GaCu₂Ag (#123), +2% biaxial strain in the (001) plane
functional: r²SCAN+D4
average DOS within approximately ±0.2 eV of the Fermi level: 0.259 states/eV per atom
average vF: 11.03 10⁵ m/s

MnSeO₄ (manganese selenate) (#62)
functional: PBE+U
calculated k-mesh bandgap (can be wider than the actual bandgap, values under 0.1 eV given as 0): 1.89 eV

VTaCu₆Se₈ (#115), +2% biaxial strain in the (001) plane
functional: MACE-MPA-0 (machine-learned potential)
V/N: 23.8 Å^3/atom

HfTe2 (P63mc)
functional: PBE+D3(BJ)
mass per unit volume: 8.234 g/cm^3
average nearest-neighbor distance: 2.871 Å
unit-cell edge length a: 3.882 Å
c-axis length: 13.40 Å
Te-site bond length averaged over the 3 nearest neighbours: 2.872 Å

ordered Nb₀.₅Ta₀.₅N (#164)
functional: PBEsol
minimum optical phonon frequency ω_min at the Γ point (imaginary modes negative): 179.6 cm^-1

MoReSe4 (P-6m2)
functional: rVV10
total DOS at the Fermi energy: 0.551 states/eV per atom
spin polarization near EF: 25.10 %
maximum local spin moment: 0.431 μB

Mn4SeTe3 (Pmm2), +1.8% shear strain between [100] and [001]
functional: rev-vdW-DF2
net magnetization: 0.00 μB/atom

Ag3Cu3Sn2 (Pmm2), at 2.5 GPa
functional: PBEsol
V/N: 15.8 Å^3/atom

wurtzite cuprous chloride, -2% uniaxial strain along [1-100]
functional: PBE
remark: without LO-TO splitting
top zone-centre optical mode: 250 cm^-1
experiment: unstrained CuCl (F-43m): highest zone-centre phonon = 173 cm⁻¹ (single crystal, 80 K, Raman)

wurtzite GaSb (P63mc), -0.5% uniaxial strain along [11-20]
functional: PBEsol
unit-cell edge length a: 4.307 Å
c-axis length: 7.104 Å
mass per unit volume: 5.590 g/cm^3
average nearest-neighbor distance: 2.639 Å
minimum first-shell distance around Ga: 2.639 Å
longest Ga–X distance (X = first-shell neighbor): 2.654 Å
experiment: unstrained GaSb (zincblende, F-43m): density = 5.62 g/cm³

ordered Sc₀.₅In₀.₅Co₃N (#123), -3% biaxial strain in the (001) plane
functional: PBEsol
net magnetization: 0.45 μB/atom

ordered Si₀.₅Ge₀.₅O₂ (#65), -2.25% biaxial strain in the (001) plane, other dimensions held
functional: PBEsol
remark: without LO-TO splitting
top zone-centre optical mode: 935 cm^-1

PbSrCe₂O₆ (#146), -3% biaxial strain in the (11-20) plane
functional: HSEsol
calculated energy gap: 3.54 eV

TlI (thallous iodide), 2D form, +6% biaxial strain in its plane
functional: r²SCAN+rVV10
minimum optical phonon frequency ω_min at the Γ point (imaginary modes negative): 17.26 cm^-1

AsI₃ (arsenic(III) iodide) (#173), on the lattice of PI3
functional: LDA
calculated energy gap: 1.22 eV
experiment: unstrained AsI3 (R-3): band gap = 2.54 eV (single crystal, linear extrapolation to 0 K)

NaCl-type gallium(III) arsenide
functional: PBE+D3
V/N: 19.1 Å^3/atom
experiment: GaAs (F-43m): volume = 22.59 Å³/atom (diffraction)

B2NP (Pmm2)
functional: PBE+D3(BJ)
longest B–X distance (X = first-shell neighbor): 1.551 Å

Cu₃AgTi₂ (#156)
functional: optB86b-vdW
average DOS within approximately ±0.2 eV of the Fermi level: 0.840 states/eV per atom

B2 cesium hydride, +2.25% shear strain between [110] and [001]
functional: PBE
minimum optical phonon frequency ω_min at the Γ point (imaginary modes negative): 259.9 cm^-1
⟨ε∞⟩: 3.567

TiO (titanium monoxide) (#221)
functional: PET-OMat-S (machine-learned potential)
B0: 213 GPa

BaSb₂ (#191)
functional: PBE+D3
B0: 33 GPa

CoFePt (#107)
functional: MACE-MPA-0 (machine-learned potential)
remark: doubtful: it relaxed to a cell whose proportions differ from the given one's by over 8%
V/N: 13.1 Å^3/atom

Si7C6Ge (R3m), at 8 GPa
functional: rev-vdW-DF2
volume change: -8.229 %

SnO₂ (stannic oxide) (#154)
functional: PBE
calculated energy gap: 1.84 eV
experiment: SnO2 (rutile, P42/mnm): band gap = 3.8 eV (powder, UV-vis-NIR diffuse reflectance)